triclinic Mg4Si3GeN8 [No. 1], uniaxially strained by +2.4% along [010] by hybrid DFT (HSE06) -> computed smallest direct gap 5.356 eV
alpha-Bi2SeO5, +1.6% strain along the [001] axis, no transverse cell relaxation by HSE12+SOC -> computed smallest direct gap 4.153 eV
SnS2 [Fd-3m], +5.4% shear strain between [001] and [110] by r2SCAN+D3(BJ) -> computed smallest direct gap 1.350 eV; vs observed: unstrained SnS2 (P-3m1): smallest direct gap 2.88 eV (optical measurement)
tetragonal TaSbO5 [No. 129] by HISS+SOC -> computed smallest direct gap 5.489 eV
triclinic MgCdSeS [No. 1] by HISS -> computed smallest direct gap 2.905 eV
monoclinic As4Se3Te3 [No. 8], -3% (100) biaxial strain, out-of-plane dimension fixed by M08-SO -> computed smallest direct gap 2.393 eV
Sr2NCl [P63/mmc] by evGW@r2SCAN -> computed smallest direct gap 3.634 eV
trigonal ZrTi2S5Se [No. 156] by HISS -> computed smallest direct gap 0.894 eV
orthorhombic perovskite BaTiO3, +2.25% [001]/[010] shear strain by HISS -> computed smallest direct gap 4.848 eV; vs observed: unstrained BaTiO3 (tetragonal, P4mm): smallest direct gap 3.13 eV (single crystal, 298 K, from k^2 extrapolation, optical absorption edge)
cubic AlB3N4 [No. 215], uniaxially strained by -0.5% along [110] by DD-RSH-CAM -> computed smallest direct gap 5.781 eV
monoclinic MgGeO3 [No. 11] by DD-RSH-CAM -> computed smallest direct gap 7.119 eV; vs observed: MgGeO3 (Pbca): optical gap 5.68 eV (polycrystal, 295 K, diffuse reflectance)
tetragonal SnSi2 [No. 119], (001) plane strained biaxially by -2% by DFT-PBEsol -> computed smallest direct gap 0.254 eV
monoclinic Rb2AuCuSe2 [No. 12], same cell size and shape as Cs2AuCuSe2 by hybrid DFT (HSE06) -> computed smallest direct gap 2.368 eV
CsAlSi [P63/mmc] by hybrid DFT (HSE06) -> computed smallest direct gap 0.569 eV
Zn5S4Te [I-4] by DSH -> computed smallest direct gap 3.440 eV
monoclinic Li2MgSnS4 [No. 10] by HISS -> computed smallest direct gap 2.328 eV, hole mass (harmonic mean over directions) 0.719 m_e
monoclinic Hg2Ge2P3As [No. 5] by HSEsol -> computed smallest direct gap 0.680 eV, hole mass (harmonic mean over directions) 0.103 m_e
PtZnF6 [R-3] by hybrid DFT (HSE06) -> computed smallest direct gap 4.364 eV
B1 SrO, (110) plane strained biaxially by -2.4% by MS2 -> computed smallest direct gap 3.566 eV; vs observed: unstrained SrO (NaCl structure, Fm-3m): smallest direct gap 5.79 eV (2 K, at X)
tetragonal LaLuNb2O8 [No. 82], same cell size and shape as LaScNb2O8 by DD-RSH-CAM -> computed smallest direct gap 6.984 eV
orthorhombic O [No. 63], at 6 GPa by DD-r2SCANH -> computed smallest direct gap 1.775 eV
wurtzite CdSe, (0001) plane strained biaxially by -1.5% by DFT-PBEsol -> computed smallest direct gap 0.509 eV; vs observed: unstrained CdSe (P63mc): band gap 1.7 eV (300 K)
wurtzite CdS [No. 186], uniaxially strained by +2% along [0001] by MGGAC -> computed smallest direct gap 2.138 eV; vs observed: unstrained CdS (P63mc): band gap 2.4 eV (295 K)
monoclinic Bi2Te2O7 [No. 12], uniaxially strained by -2% along [100] by DSH -> computed smallest direct gap 4.932 eV
wurtzite MgTe, +4.5% [11-20]/[0001] shear strain by DFT-PBEsol -> computed smallest direct gap 2.292 eV; vs observed: unstrained MgTe (β, wurtzite, P63mc): band gap 3.49 eV (direct)
rhombohedral Pb4S2SeTe [No. 160] by hybrid DFT (HSE06) -> computed smallest direct gap 0.794 eV
monoclinic Ba2CaGeTe4 [No. 10] by ωB97X -> computed smallest direct gap 6.460 eV
ZrIrSb [F-43m], -3.6% biaxial strain in the (001) plane, other dimensions held by DFT-PBEsol -> computed smallest direct gap 2.304 eV; vs observed: unstrained ZrIrSb (F-43m): smallest direct gap 1.9 eV (powder, diffuse reflectance)
Al6P5As [C222], at 2 GPa by DD-RSH-CAM -> computed smallest direct gap 2.263 eV
chalcopyrite BeSnAs2 by hybrid DFT (HSE06) -> computed smallest direct gap 1.556 eV
rhombohedral Al7P2Sb5 [No. 160], same cell size and shape as Ga7P2Sb5 by DFT-PBEsol -> computed smallest direct gap 0.271 eV
tetragonal CdHgZn2S4 [No. 121], same cell size and shape as MgHgZn2S4 by hybrid DFT (HSE06) -> computed smallest direct gap 2.118 eV